Computed values

We ran DFT-r2SCAN on a (110)-oriented surface of BBaS$_{3}$ (P1, #1) and found that its E$_{surf}$ is 0.32 J/m^2.
We ran diffusion Monte Carlo on cohesion (with LDA's fixed nodes) on diaspore (AlO(OH)) (Pnma) and found that its diffusion Monte Carlo cohesive energy is 5.43 eV per atom.
We ran PBEsol+DMFT at 600 K with a fixed double counting on La$_{4}$Ni$_{3}$Sn$_{4}$ (R3, #146) and found that its spectral weight on magnetic ions normalised to the total at the poorer edge of the DMFT energy gap, assigned 0 if there is no gap or a broad band sets it is 0.00 %.
When Ba2CuO2Se (P4/mmm) is calculated with DFT-r2SCAN, the ΔE$_{f}$ is -2.03 eV per atom.
We ran r²SCAN+rVV10 on the (102) surface of Al2SiSe (I-42d) and found that its E$_{surf}$ is 0.95 J/m^2.
When O$_{7}$V$_{4}$ (P$\bar{1}$, #2) is calculated with r²SCAN+U, the mean atomic volume is 10.2 Å³ per atom. In experiments on O7V4 (P-1), the volume is 10.04 Å³/atom (diffraction).
When CaCu$_{3}$Ge$_{4}$O$_{12}$ (Im$\bar{3}$, #204) is calculated with PBEsol+DMFT at 600 K, the spectral weight on magnetic ions normalised to the total at the poorer edge of the DMFT energy gap, assigned 0 if there is no gap or a broad band sets it is 39 %.
We ran DFT-r2SCAN on LuMn$_{2}$Si$_{2}$ (I4/mmm, #139) and found that its highest magnetic moment on any atom is 2.34 Bohr magnetons, its spontaneous magnetization is 0.00 T, its Fermi-level spin polarization magnitude is 0.00 % and its min(E$_{non}$-FM) − E$_{FM}$ is -32 meV per magnetic atom.
When AlGaMgS$_{4}$ (I$\bar{4}$, #82) is calculated with r²SCAN+rVV10, the ΔE$_{f}$ is -1.23 eV per atom.
We ran r²SCAN+U on Fe$_{5}$O$_{16}$P$_{4}$ (P$\bar{1}$, #2) and found that its bulk modulus K is 80 GPa.
We ran DFT-r2SCAN on La$_{2}$MnSb$_{4}$ (P$\bar{4}$m2, #115) and found that its bulk modulus K is 56 GPa.
When C$_{2}$HfZr$_{2}$ (C2/c, #15) is calculated with DFT-r2SCAN, the ΔE$_{f}$ is -0.85 eV per atom.
When MnSnF4 (Cmc21) is calculated with r²SCAN+U, the mean atomic volume is 15.5 Å³ per atom.
We ran DFT-r2SCAN on Ca$_{2}$OSb$_{2}$Sr$_{2}$ (I4/mmm, #139) and found that its mean atomic volume is 27.8 Å³ per atom.
We ran r²SCAN+rVV10 on MnP-type TeZr (Pnma, #62) and found that its ΔE$_{f}$ is -1.04 eV per atom.
We ran a learned potential, Reuss's bound at 300 K, on a structure that the potential relaxed and DFT didn't on As$_{2}$Co$_{3}$O$_{8}$ (P2$_{1}$/c, #14) and found that its Reuss-averaged bulk modulus B$_{R}$ at 300 K (ML potential) is 123.9 GPa.